tetragonal Lu-Ti-Sn compound LuTiSn [#139]
functional: r²SCAN
ΔEf: -0.57 eV per atom

hexagonal manganese palladium phosphide MnPdP [#189]
functional: r²SCAN
bulk elastic modulus: 128 GPa

hexagonal sodium arsenide Na3As [#185]
functional: evGW0
computed VBM–CBM gap: 1.22 eV

orthorhombic sodium cadmium oxide Na2CdO2 [#72]
functional: PBE
magnetic moment per atom: 0.00 μB/atom

monoclinic TlAl2TeBr5 [#6]
functional: HSEsol
computed smallest direct gap: 3.94 eV
computed energy gap including spin-orbit interaction: 3.53 eV
D_calc: 4.16 g/cm³
formation energy ΔEcp relative to the most competing phases: 27 meV per atom

cubic Cs-Ag compound CsAg [#216]
functional: PBE
volume: 79.6 Å³/atom

HfVCo [Cmcm]
functional: r²SCAN
D_calc: 10.92 g/cm³
formation energy ΔEcp relative to the most competing phases: 48 meV per atom
cohesive energy: 5.48 eV per atom
DOS at EF: 0.78 per eV per atom

Pb(BF4)2 [C2]
functional: r2SCAN+rVV10
computed VBM–CBM gap: 6.51 eV

tetragonal calcium lanthanum iron oxide CaLaFeO4 [#107]
functional: r²SCAN
site magnetic moment (max.): 3.65 μB
magnetization: 0.00 T
E(lowest non-FM order) − E(FM): -264 meV per magnetic atom

triclinic Ta2SeI6 [#2], gap: HSE06, wavelength: 589, thickness: 500
functional: r2SCAN+rVV10 with independent particles and HSE06's gap, at long wavelengths
static refractive index in the independent-particle approximation: 2.75
long-wavelength birefringence in the independent-particle approximation: 0.325

orthorhombic Ta2Nb2B3C [#63]
functional: PBE
D_calc: 10.74 g/cm³
formation energy ΔEcp relative to the most competing phases: 28 meV per atom
cohesive energy: 7.84 eV per atom
DOS at EF: 0.38 per eV per atom

hexagonal Gd2CI [#194]
functional: r²SCAN
site magnetic moment (max.): 7.06 μB
magnetization: 1.83 T
abs((N_↑ − N_↓)/(N_↑ + N_↓)) at EF: 31 %
E(lowest non-FM order) − E(FM): 13 meV per magnetic atom

Ba2FeUO6 [Fm-3m]
functional: r2SCAN+U
site magnetic moment (max.): 4.01 μB
magnetization: 0.48 T
E(lowest non-FM order) − E(FM): 20 meV per magnetic atom

monoclinic sodium iron oxide Na2FeO3 [#12]
functional: r²SCAN
D_calc: 3.92 g/cm³
cohesive energy: 4.20 eV per atom

orthorhombic calcium aluminum antimonide Ca3AlSb3 [#62]
functional: r2SCAN+rVV10
magnetic moment per atom: 0.00 μB/atom

hexagonal niobium selenide NbSe2 [#194]
functional: LDA
volume: 20.1 Å³/atom
experiment: volume = 21.44 Å³/atom (diffraction)